Simulation summary

We ran PBE+D3(BJ) on an isolated sheet of BiSbSeS₂ and found that its effective mass of electrons is 0.15 m_e.
We ran PET-OMat-S (machine-learned potential) on NiCu₃ (Pm3̄m) and found that its heat of formation is 0.01 eV/atom.
When ScInO3 (R3c) is calculated with DFT (PBEsol), the bulk modulus K is 175 GPa.
We ran TPSS on silver on the ruthenium site (Ag_Ru) in Al₂Ru (I4/mmm) (biaxial ε∥ = -0.5% on (001), doping level 1/9) (remark: doubtful: the moment doesn't fit the electron count, so bands are partly filled on this k-mesh) and found that its total spin magnetic moment of the cell is 0.502 μ_B and its maximum atom-resolved spin moment is 0.072 μ_B.
We ran r2SCAN meta-GGA on rock-salt LiCl (Fm3̄m) and found that its speed of sound (longitudinal, polycrystalline) is 5.761 km/s, its transverse sound velocity vt of the polycrystalline aggregate is 3.453 km/s and its ΘD (elastic) is 444.4 K. Experiment gives it a longitudinal speed of sound of 5.256 km/s (rock salt, 295 K, Hill average of measured single-crystal constants, ultrasonic pulse), a transverse speed of sound of 3.052 km/s (rock salt, 295 K, Hill average of single-crystal constants, ultrasonic pulse) and a Debye temperature of 422 K (calorimetric, limit T to 0 K).
When a thin (112̄0)-oriented layer of GaInSb₂ (slab thickness of about 9 Å) is calculated with DFT (PBEsol), the conduction band minimum below the vacuum level is 3.88 eV.
We ran DFT (PBE) on the (112̄0) surface plane of ZnYPO (R3̄m) (3.8-Å-thick slab) (remark: doubtful: it includes the strain energy of another functional's geometry) and found that its specific surface energy is 0.95 J/m2.
We ran RPBE+D3 on carbon on the nitrogen site (C_N) (next to 3 Si) in Ge₃Si₃N₈ (P6̄) (1 out of 16) and found that its total spin magnetic moment of the cell is 0.999 μ_B and its maximum atom-resolved spin moment is 0.366 μ_B.
When a neutral In-on-P antisite (next to 1 Al and 3 In) in In3AlGa2P6 (P31m) (36-atom cell) is calculated with DFT (PBEsol) (remark: doubtful), the total spin magnetic moment of the cell is 0.104 μ_B and the maximum atom-resolved spin moment is 0.007 μ_B.
When the (112̄0) surface plane of Bi₂AgCoY₂ (R3m) (7.0-Å-thick slab) is calculated with DFT (PBEsol), the mean nearest-neighbour distance is 2.702 Å, the separation of the film's two opposite outermost atomic planes is 5.303 Å and the shortest interatomic distance d_min is 2.560 Å.
We ran DFT (PBE) on lead on the gallium site (Pb_Ga) in wurtzite GaAs (P6₃mc) (1 out of 24) (remark: doubtful: it includes the strain energy of another functional's geometry) and found that its substitution energy is 1.42 eV.
We ran DFT-LDA on the (001) surface of Pt2Mo-type VNi2 (Immm) (3.7 Å film) and found that its specific surface energy is 3.34 J/m2.
When P substituting for Se (site 1 of 2) in α-AuSe (C2/m) (1 in 12) is calculated with DFT-LDA, the electronic density of states near the Fermi level (within about 0.4 eV) is 0.245 states/eV per atom.
We ran DFT (PBEsol) on Pd₂LaGe₂ (I4/mmm) and found that its mean atomic volume is 19.0 Å^3/atom.
When an isolated sheet of Nb₂SSe₃ is calculated with HSE03, the calculated band-gap energy is 0.00 eV.
We ran DFT (PBE) on the neutral carbon vacancy (V_C) in Zr₂CN (Pmmm) (biaxially strained by +3% in the (100) plane ({110} in cubic notation), cell of 32 atoms) and found that its electronic density of states near the Fermi level (within about 0.4 eV) is 0.276 states/eV per atom.
When the neutral tantalum vacancy (V_Ta) in TaNb₂TiC₄ (P2/m) (32-atom supercell) is calculated with r2SCAN meta-GGA, the electronic density of states near the Fermi level (within about 0.4 eV) is 0.264 states/eV per atom.
We ran DFT (PBE) on the (101̄0) surface plane of K₂Sb₂HfS₆ (P3̄) (5.9-Å-thick slab) and found that its conduction band minimum below the vacuum level is 3.39 eV.
We ran DFT (PBE) on Al₂NP (P4̄m2) and found that its mean atomic volume is 15.0 Å^3/atom.
We ran rSCAN on CoAs₂ (P1̄) and found that its calculated widest DOS gap near the Fermi level EF is 0.246 eV and its calculated energy of the lowest unoccupied state relative to the highest occupied state is 0.246 eV. As measured, CoAs2 (P21/c) has a band gap of 0.35 eV (thermal gap, approximate).
We ran DFT (PBE) on a thin (001)-oriented layer of TiC (thickness ≈ 9 Å, Mo substituted for the outermost Ti) and found that its electronic density of states near the Fermi level (within about 0.2 eV) is 0.546 states/eV per atom.
When the (101̄0) surface plane of CuNb (P6₃/mmc) (3.4-Å-thick slab) is calculated with DFT (PBEsol), the specific surface energy is 2.31 J/m2.
We ran DFT (PBE) on VTiGeSi₃ (C2) and found that its electronic density of states near the Fermi level (within about 0.2 eV) is 0.352 states/eV per atom.
We ran HSE06@PBE on the (101) surface plane of defect stannite In₂ZnSe₄ (I4̄2m) (5.1-Å-thick slab) and found that its calculated minimum direct band gap is 2.473 eV. Experiment gives In2ZnSe4 (I-42m) a band gap of 1.82 eV (film, 293 K, optical absorption).